Computed values

GGA-PBE run on BaSiN₂ (No. 64), -1% axial strain in the [010] direction finished: volume = 15.6 Å3/atom; vs experiment: unstrained BaSiN2 (Cmce): volume = 15.09 Å³/atom (150 K, diffraction)
DFT-LDA run on SiC (No. 194) finished: computed energy gap = 0.65 eV; vs experiment: SiC (3C): band gap = 2.3 eV (indirect; same value listed for 0 K and room temperature)
WC run on ordered In₀.₂₅Ga₀.₂₅Al₀.₅N (No. 156), +2% (0001) biaxial strain finished: computed minimum vertical band gap = 1.254 eV
GGA-PBEsol run on ordered Ba₀.₅Ca₀.₅TiO₃ (No. 6), 12 GPa finished: lattice parameter a = 3.827 Å, lattice constant b = 5.444 Å, lattice parameter c = 5.455 Å, volumetric mass density = 5.393 g/cm³, mean nearest-neighbour (NN) spacing = 2.034 Å, smallest first-neighbour distance of titanium = 1.876 Å
PBE+D3(BJ) run on AsSbSe₂Te (No. 160) finished: elastic stiffness c33 = 52.19 GPa, elastic stiffness c44 = 37.50 GPa, Hill-averaged Poisson ratio = 0.236
MACE-MPA-0 (machine-learned potential) run on BaSi₂ (No. 191), -0.5% axial strain in the [1-100] direction finished: total energy per atom referenced to zero strain = 0.076 meV atom⁻¹, uniaxial stress σ (positive in tension) = -0.190 GPa
GGA-PBEsol run on MgCrO₂ (No. 166) (remark: not the ground state) finished: ΔH_f = -1.89 eV atom⁻¹
BLYP run on CaOsS3 (I4/mcm) finished: volume = 20.7 Å3/atom